Calculated properties

With SCAN, we obtain for C_{N} (next to 2 Al and 2 Ga) in orthorhombic Al2 Ga1 N3 (Cmc21) (1 in 18) a net spin moment of the cell of 1 μB and a largest spin moment on one atom of 0.323 μB.

With r²SCAN+rVV10, we obtain for the (100) surface of Y2Ni2Ge (Immm) (6.1 Å film) a work function of 3.5 eV.

Calculations on a free-standing 2D crystal of monoclinic O4 Pb3 Sn1 (Pm) (1 layer) with PBE0@PBE (remark: doubtful) yield an electron affinity of 2.1 eV.

With r2SCAN, we obtain for the (001) surface of TiIrSi2 (P21/m) (6.0 Å film) a density of states within about 0.2 eV of the Fermi level of 0.769 states/eV per atom.

With PBEsol, we obtain for tetragonal C1 N1 Ta1 Zr1 (P4/mmm) a density of states within about 0.4 eV of the Fermi level of 0.324 states/eV per atom.

Calculations on alpha-Sr2VO4 with PBEsol yield a density of states within about 0.2 eV of the Fermi level of 0.324 states/eV per atom, a spin polarisation near the Fermi level of 82.46 % and a largest spin moment on one atom of 0.584 μB.

With PBEsol, we obtain for orthorhombic Co3 Ni1 Si8 (Cmmm) a lattice constant a of 7.539 Å, a lattice constant b of 10.64 Å and a lattice constant c of 3.758 Å.

With r²SCAN+D3(BJ)+SOC, we obtain for a neutral B interstitial in TiP-type ZrAs (P63/mmc) (32-atom cell) a density of states within about 0.4 eV of the Fermi level of 0.417 states/eV per atom.

With PBE, we obtain for cubic Cd1 In4 O8 Zn1 (F-43m) (remark: doubtful) a mean electronic relative permittivity of 5.000 and a long-wavelength refractive index (mean over directions) of 2.236.

Calculations on MgB2 (Cmmm) with LDA yield a volume of 9 Å³/atom. In experiments on MgB2 (P6/mmm), the volume is 9.68 Å³/atom (diffraction).

Calculations on trigonal Li2 N2 Zr1 (10-11) (P-3m1) (7.5 Å film) with PBEsol yield an electron affinity of 2.4 eV.

With PBE+D3(BJ), we obtain for Ge_{Ga} in hexagonal Ga1 In1 S1 Se1 (P-6m2) (1 in 8) a lattice constant a of 3.838 Å, a lattice constant c of 16.09 Å, a mean distance from the doped site to its 4 nearest neighbours of 2.543 Å and a change in volume per atom of 0.485 %.

Calculations on neutral V_{Br} (site 1 of 3) in orthorhombic Br4 Na2 Zn1 (Pnma) (28-atom cell, from the pure elements) with PET-OMat-S+D3(BJ) (machine-learned potential) yield a formation energy of 3.7 eV.

Calculations on C_{N} in willemite-II Si3N4 (I-43d) (1 in 16) with PBE yield a substitution energy of 2.9 eV.

With PBEsol, we obtain for tetragonal SnO a density of states within about 0.4 eV of the Fermi level of 0.049 states/eV per atom.

With PBE, we obtain for trigonal Cd2 S1 Te1 (P3m1) a volume of 31 Å³/atom.

Calculations on trigonal As2 Ga1 In2 Sb1 (P3m1) with LDA yield a density of states within about 0.4 eV of the Fermi level of 0.075 states/eV per atom.

Calculations on Pd with r2SCAN (remark: doubtful) yield a density of states within about 0.4 eV of the Fermi level of 1.593 states/eV per atom.

Calculations on Hf_{Sn} in cubic Ba2 O6 Sn1 Ti1 (Fm-3m) (1 in 4) with PBEsol yield a lattice constant a of 8.121 Å, a mean distance from the doped site to its 6 nearest neighbours of 2.079 Å and a change in volume per atom of 0.156 %.

With SevenNet-0 (machine-learned potential), we obtain for monoclinic Ag3 Bi2 In1 O6 (C2/m) (remark: doubtful: the cell and its end members may not have kept one structure) an energy of mixing from AgInO2 and AgBiO2 in the R-3m structure of 3.982 meV/atom.

Calculations on Sn_{Sb} in rhombohedral Na3 S3 Sb1 Se1 (R3m) (1 in 4) with MACE-MPA-0 (machine-learned potential) yield a substitution energy of -0.2 eV.

With PBEsol, we obtain for monoclinic F1 Li2 Mn1 O2 (010) (Cc) (13.1 Å film) an electron affinity of 3.8 eV.

Calculations on Ti12Al3InN4 (Im-3m) with MACE-MPA-0 (machine-learned potential) yield a shear modulus (Hill average) of 83.55 GPa, a Young's modulus (Hill average) of 209.7 GPa, a highest zone-centre vibration of the computed cell of 505.4 cm⁻¹, a Poisson's ratio (Hill average) of 0.255, a longitudinal speed of sound in a polycrystal of 7.269 km/s and a transverse speed of sound in a polycrystal of 4.169 km/s.

With PBE, we obtain for monoclinic Ge2 Hf1 Si2 Ti1 (100) (C2) (4.3 Å film) (remark: doubtful: it includes the strain energy of another functional's geometry) a surface energy of 1.3 J/m2.

Calculations on neutral V_{In} (site 2 of 2) in monoclinic In1 N2 Sc1 (P2/m) (24-atom cell, from the pure elements) with PBE (remark: doubtful: it includes the strain energy of another functional's geometry) yield a formation energy of 4.3 eV.

Calculations on CsCl-type CsAu (110) (12.4 Å film) with PBE yield an ionization potential of 3.8 eV. In experiments on CsAu (Pm-3m), the ionisation energy is 4 eV (photoemission threshold).

Calculations on trigonal C2 Pb1 Si1 (11-20) (P3m1) (6.8 Å film) with PBE yield a mean distance to the nearest neighbour of 1.981 Å, a distance between the film's outermost nuclei of 6.195 Å and a shortest distance between two atoms of 1.782 Å.

With PBE, we obtain for Se_{N} (next to 3 Si) in rhombohedral Hf3 N8 Si3 (R3) (1 in 16) a lattice constant a of 9.911 Å, a lattice constant c of 6.419 Å, a mean distance from the doped site to its 3 nearest neighbours of 2.434 Å and a change in volume per atom of 9.772 %.

Calculations on rhombohedral Cd1 Ir1 O6 Sr3 (R-3c) with MACE-MPA-0 (machine-learned potential) yield a volume of 15 Å³/atom.

With PBE, we obtain for hexagonal Mn3 Sn1 (0001) (P63/mmc) (6.4 Å film) a work function of 4.4 eV.

Calculations on a neutral Ta vacancy in a sheet of TaS2 (36-atom cell) with PBEsol yield a work function of 5.3 eV.

With rigid-ion Morse (force field), we obtain for TiO2-B (remark: doubtful: it relaxed to a cell whose proportions differ from the given one's by over 8%) a volume of 12 Å³/atom. Experiment gives TiO2 (P42/mnm) a volume of 10.40 Å³/atom (diffraction).